Experiment gives GeS (orthorhombic (GeS-type, Pnma)) an ionisation energy of 5.7 eV (photoemission). With r2SCAN+D4, we obtain for alpha-germanium monosulfide(100) an ionization potential of 5.25 eV. Calculations on the (110) surface of AgInTe2 (I-42d) with r2SCAN+rVV10 yield an ionization potential of 5.38 eV. Calculations on the (100) surface of PbNd2S4 (I-42d) with DFT (r2SCAN) (remark: 4f levels left out) yield an ionization potential of 5.05 eV. Calculations on Bi4GeO7Te(100) (Pmc2_1, no. 26) with DFT (r2SCAN) yield an ionization potential of 5.28 eV. In experiments on ZnS (phase not stated), the ionisation energy is 7.5 eV (photothreshold). With DFT (r2SCAN), we obtain for 4H-zinc sulphide(11-20) an ionization potential of 6.39 eV. Calculations on the (100) surface of smirnite (Bi2O5Te) with r2SCAN+rVV10 yield an ionization potential of 5.69 eV. With DFT (r2SCAN), we obtain for ScBiO4(100) (Cmmm, no. 65) an ionization potential of 7.78 eV. With DFT (r2SCAN), we obtain for cesium aluminate(10-1) (P2/m, no. 10) an ionization potential of 2.99 eV. Calculations on gadolinium pyrosilicate(110) (C2/m, no. 12) with DFT (r2SCAN) yield an ionization potential of 6.20 eV. Calculations on NbTiLa2O3N3(010) (Pm, no. 6) with DFT (r2SCAN) yield an ionization potential of 3.77 eV. Calculations on Ti2CsSbO6(001) (P-1, no. 2) with DFT (r2SCAN) yield an ionization potential of 4.42 eV. Calculations on the (0001) surface of CsRhTe2 (P63/mmc) with r2SCAN+rVV10 yield an ionization potential of 1.35 eV. Calculations on the (010) surface of Ge3SiO8 (Immm) with DFT (r2SCAN) yield an ionization potential of 8.19 eV. Calculations on AlFe5S8(0001) (R-3m, no. 166) with DFT (r2SCAN) yield an ionization potential of 5.53 eV. Calculations on the (10-1) surface of Na2SnS3 (C2/m) with r2SCAN+rVV10 yield an ionization potential of 5.60 eV. With DFT (r2SCAN), we obtain for the (010) surface of Ag4AsPS6 (Cm) an ionization potential of 5.72 eV. With r2SCAN+rVV10, we obtain for the (0001) surface of β-As2Te3 (R-3m) an ionization potential of 5.00 eV. With DFT (r2SCAN), we obtain for the (010) surface of MgTiN2 (Pnma) an ionization potential of 4.85 eV. With DFT (r2SCAN), we obtain for low-temperature 2H-barium manganite(11-20) an ionization potential of 4.29 eV. Calculations on La2PbSe4(100) (I-42d, no. 122) with DFT (r2SCAN) yield an ionization potential of 5.05 eV. Calculations on zircon-type NbBO4(101) with DFT (r2SCAN) yield an ionization potential of 7.44 eV. With DFT (r2SCAN), we obtain for the (10-1) surface of Sr3Ga3N5 (P-1) an ionization potential of 2.86 eV. Calculations on PdBaF5(100) (C2/c, no. 15) with DFT (r2SCAN) yield an ionization potential of 7.49 eV. With DFT (r2SCAN), we obtain for Ra2SiO4(001) (Pnma, no. 62) an ionization potential of 3.96 eV. Calculations on Ga5P3Se3(100) (Pmm2, no. 25) with r2SCAN+rVV10 yield an ionization potential of 5.99 eV. With DFT (r2SCAN), we obtain for AuNaS(110) (C2/m, no. 12) an ionization potential of 4.89 eV. With r2SCAN+rVV10, we obtain for ordered Ba0.5Sr0.5O(100) (Fd-3m, no. 227) an ionization potential of 3.52 eV. Calculations on Cr2BiGdO6(100) (Pmc2_1, no. 26) with DFT (r2SCAN) yield an ionization potential of 4.29 eV. Calculations on AlSbAs2(001) (Pnma, no. 62) with r2SCAN+rVV10 yield an ionization potential of 4.93 eV. With DFT (r2SCAN), we obtain for rhombohedral perovskite LAO(10-14) an ionization potential of 6.43 eV. Calculations on the (010) surface of Na5Mn2AlF12 (P21/c) with r2SCAN+U yield an ionization potential of 5.15 eV. With r2SCAN+rVV10, we obtain for Hg2GeSe4(101) (I-42m, no. 121) an ionization potential of 6.05 eV.